Within PET-MAD-S 1.6+D3(BJ) (machine-learned potential), Sc3Se2SF3 (R32) is found to have a bulk modulus of 110 GPa.

Within DFT (PBEsol), orthorhombic MgCd2Zn2S5 (Imm2) is found to have a bulk modulus of 67 GPa.

monoclinic ordered ZnTe0.5Se0.5 (Cm) was studied in Stillinger-Weber (force field), where its bulk modulus equals 51 GPa.

Within GFN1-xTB (tight binding), SnGe3C6 (I-4m2) is found to have a bulk modulus of 194 GPa.

rhombohedral V5Cr3 (R32) was studied in DFT (PBEsol), where its bulk modulus equals 222 GPa.

Within PET-MAD-S 1.6 (machine-learned potential), Nb2V2CN3 (P3m1) is found to have a bulk modulus of 287 GPa.

Within DFT (PBEsol), orthorhombic RhCu3 (Pmm2) is found to have a bulk modulus of 194 GPa.

Within DFT-LDA, rhombohedral CdAlPS (R3m) is found to have a bulk modulus of 79 GPa.

Within HSE06 hybrid DFT, tetragonal Ti2MoAl (P4/mmm) is found to have a bulk modulus of 148 GPa.

Within DFT (PBEsol), Cs2CuAuBr6 (I4/mmm) is found to have a bulk modulus of 16 GPa.

trigonal SrSnSO6 (P312) was studied in DFT (PBEsol), where its bulk modulus equals 112 GPa.

AuGaTe2 (I-42d) was studied in PET-OMat-S+D3(BJ) (machine-learned potential), where its bulk modulus equals 53 GPa.

In the lab, Rh0.66Pt0.33 (fcc solid solution, Fm-3m) shows a bulk modulus of 259 GPa (300 K, synchrotron XRD in diamond anvil cell). PtRh2 (Cmcm) was studied in DFT (PBEsol), where its bulk modulus equals 290 GPa.

Within PET-MAD-S 1.6 (machine-learned potential), orthorhombic K2Na2Mg3ZnP4 (Fmm2) is found to have a bulk modulus of 32 GPa.

Within SevenNet-0 (machine-learned potential), Lu2C3N6 (C2/m) is found to have a bulk modulus of 114 GPa.

Within PET-OMat-S (machine-learned potential), orthorhombic Fe3NiCo2 (Cmmm) is found to have a bulk modulus of 171 GPa.

Within PET-OMAD-S (machine-learned potential), tetragonal LuInV2O8 (I-4) is found to have a bulk modulus of 147 GPa.

Within HSE06 hybrid DFT, tetragonal YIn2Al (P4/mmm) is found to have a bulk modulus of 64 GPa.

Within DFT-LDA, tetragonal CuAg2VTe4 (P-42m) is found to have a bulk modulus of 30 GPa.

Within r2SCAN meta-GGA, tetragonal InGa2Al2As5 (I-4m2) is found to have a bulk modulus of 71 GPa.

Within PET-MAD-S 1.6 (machine-learned potential), hexagonal Zr3Cu2AuAl3 (P-62m) is found to have a bulk modulus of 127 GPa.

Within DFT (PBEsol), Pd2Au3In3 (P-62m) is found to have a bulk modulus of 128 GPa.

Ir2MgAl (P4/mmm) was studied in PET-OMat-S (machine-learned potential), where its bulk modulus equals 174 GPa.

Within PET-OMat-S (machine-learned potential), orthorhombic TaNb3Au (Cmmm) is found to have a bulk modulus of 168 GPa.

orthorhombic BeCd2Zn2Se5 (Imm2) was studied in DFT (PBEsol), where its bulk modulus equals 62 GPa.

HfTiCu (P4/nmm) was studied in DFT (PBEsol), where its bulk modulus equals 133 GPa.

Ga4Se5S (Cm) was studied in PET-MAD-S 1.6 (machine-learned potential), where its bulk modulus equals 23 GPa.

Within HSE06 hybrid DFT, tetragonal NbZnIn2 (P4/mmm) is found to have a bulk modulus of 108 GPa.

monoclinic AgGaP2Se4S2 (C2) was studied in rVV10, where its bulk modulus equals 30 GPa.

cubic TaZrMn4 (F-43m) was studied in HSE06 hybrid DFT (remark: doubtful), where its bulk modulus equals 107 GPa.

Within r2SCAN meta-GGA, CuBS2 (I-42d) is found to have a bulk modulus of 123 GPa.

Within MACE-MPA-0 (machine-learned potential), hexagonal MoNiAs (P-62m) is found to have a bulk modulus of 243 GPa.